orthorhombic In10MgSe10S6 [Pnnm, No. 58] by r2SCAN+rVV10 → total magnetic moment per atom 0.00 Bohr magnetons per atom
rhombohedral Pd2CsS3 [R-3m, No. 166] by DFT-HSE06 → calculated energy band gap 1.80 eV
triclinic Al3Mg8Cu4SiSe16 [P1, No. 1] by r2SCANh → atomic volume 23.8 Å3/atom
zinc-blende AlP, (110) face by band alignment (HSE06, as a correction to r2SCAN+rVV10) → band-edge margin for hydrogen production at pH 7 with the HSE06 hybrid functional 0.10 eV, band-edge overpotential for oxygen evolution χ(O₂) at pH 7 (HSE06) 0.94 eV, minimum HSE06 band-edge margin of the lowest-energy surface for straddling the water redox potentials at neutral pH 0.10 eV
Hf2TaSi2 [P4/mbm], (221) surface by DFT-PBEsol → workfunction 4.12 eV
orthorhombic LaSi [Cmcm, No. 63], (010) face by DFT-r2SCAN → r2SCAN E_ads(NH3, molecular) -0.66 eV
monoclinic CdCO3·H2O [C2/c, No. 15] by r2SCAN+rVV10 → crystallographic density Dx 4.02 g cm⁻³, energy relative to competing phases 64 meV per atom, cohesive energy 4.44 eV atom⁻¹
magnesite (MgCO3), (10-14) face by DD-RSH-CAM, as a correction to r2SCAN+rVV10 → E_vac − E_VBM (DD-RSH-CAM) 10.38 eV, electron affinity χ calculated with DD-RSH-CAM 0.25 eV
monoclinic Pt3Ge [C2/m, No. 12] by DFT-r2SCAN → atomic volume 15.4 Å3/atom
hexagonal RuOF2 [P6/mmm, No. 191] by DFT-r2SCAN → surface energy weighted by Wulff facet area fractions 0.43 J m-2, area fraction of the dominant facet family in the Wulff shape 76 %, flatness of the equilibrium crystal habit 1, elongation of the Wulff polyhedron 2.17, equilibrium crystal shape (ECS) sphericity Ψ 0.85, energy of formation of a 5 nm nanocrystal -1.545 eV atom⁻¹
trigonal Hf19C12Te5 [P3m1, No. 156] by DFT-r2SCAN → total magnetic moment per atom 0.00 Bohr magnetons per atom
rhombohedral Nb2Ta3Co2Ba7O21 [R-3m, No. 166] by DFT-r2SCAN → highest magnetic moment on any atom 2.58 Bohr magnetons, saturation magnetization 0.02 T, absolute spin polarisation at the Fermi level 88 %, energy of the lowest non-ferromagnetic order relative to the ferromagnetic state -5 meV per magnetic atom
Li2HoYTe4 [P-3m1], (0001) surface by r2SCAN+rVV10 → surface energy σ 0.46 J m-2
monoclinic Cu2BaO4 [C2/m, No. 12] by DFT-r2SCAN → atomic volume 15.7 Å3/atom
cubic PdBiTe [P213, No. 198], (100) face by DFT-r2SCAN → workfunction 4.50 eV
triclinic VCr2BO6 [P-1, No. 2] by DFT-r2SCAN → total magnetic moment per atom 0.00 Bohr magnetons per atom
triclinic Ca2MgFeC4O12 [P-1, No. 2] by r2SCAN+U → G-modulus 35 GPa, elastic modulus (E) 95 GPa
orthorhombic Pt2Si3 [Pnma, No. 62] by DFT-r2SCAN → surface energy weighted by Wulff facet area fractions 1.41 J m-2, area fraction of the dominant facet family in the Wulff shape 23 %, flatness of the equilibrium crystal habit 1.1, elongation of the Wulff polyhedron 1.05, equilibrium crystal shape (ECS) sphericity Ψ 0.95, energy of formation of a 5 nm nanocrystal -0.360 eV atom⁻¹
cubic Zn2Ni6Tm3 [Im-3m, No. 229], without spin polarization by DFT-r2SCAN (remark: 4f levels left out) → calculated energy band gap 0.00 eV
cubic Cu3AsS4 [P-43m, No. 215] by DFT-HSE06 → ΔHf -0.27 eV atom⁻¹; vs expt.: Cu3AsS4 (Pmn21): formation enthalpy = -172.2 kJ/mol (powder, 298 K, EMF)
orthorhombic WKCsS4 [Pnma, No. 62], (001) face, against: water by r2SCAN+rVV10 → ionization energy (IE) calculated with a semilocal XC functional 5.36 eV, electron affinity Eea calculated with a semilocal XC functional 3.25 eV
orthorhombic Ta4SbAs3 [Pmm2, No. 25] by r2SCAN+rVV10 → crystallographic density Dx 12.25 g cm⁻³, energy relative to competing phases 86 meV per atom, cohesive energy 6.09 eV atom⁻¹, density of states at the Fermi energy 0.10 per eV per atom
trigonal La5K7H2O10 [P-3m1, No. 164] by DFT-HSE06 → calculated minimum direct band gap 4.76 eV, calculated Eg^SOC 4.72 eV
tetragonal W4Ta [I4/mmm, No. 139], (215) face by DFT-r2SCAN → surface energy σ 3.70 J m-2
WSi2N4 [R3m] by r2SCAN+rVV10 → bulk modulus 142 GPa
trigonal Pt8Te [P-3m1, No. 164] by r2SCAN+rVV10 → crystallographic density Dx 17.14 g cm⁻³, energy relative to competing phases 158 meV per atom, cohesive energy 5.64 eV atom⁻¹, density of states at the Fermi energy 1.32 per eV per atom
orthorhombic Zn2AuCuRh2Ge [Imm2, No. 44] by DFT-r2SCAN → crystallographic density Dx 11.51 g cm⁻³, energy relative to competing phases 60 meV per atom, cohesive energy 3.91 eV atom⁻¹, density of states at the Fermi energy 0.35 per eV per atom
trigonal ZnRh2MnSb [P3m1, No. 156], (0001) face by RPBE → O adsorption energy (RPBE) 0.37 eV, CO adsorption energy using the revised PBE functional of Hammer, Hansen and Nørskov -1.52 eV, RPBE adsorption energy of O relative to that of CO 1.89 eV
tetragonal IrMg4GeB2 [I4/mcm, No. 140] by DFT-r2SCAN → ΔHf -0.22 eV atom⁻¹
cubic ZrCa6O8 [Fm-3m, No. 225] by a hybrid's calculation of manganese's light (HSE06 ΔSCF on r2SCAN+U's structure, scaled to measurement) → Mn²⁺ emission energy 2.1 eV
trigonal CaSrNaNF2 [P3m1, No. 156] by DFT-r2SCAN → atomic volume 15.6 Å3/atom
triclinic Rh7Ta4Hf2GeSb5Te [P1, No. 1] by DFT-r2SCAN → ΔHf -0.70 eV atom⁻¹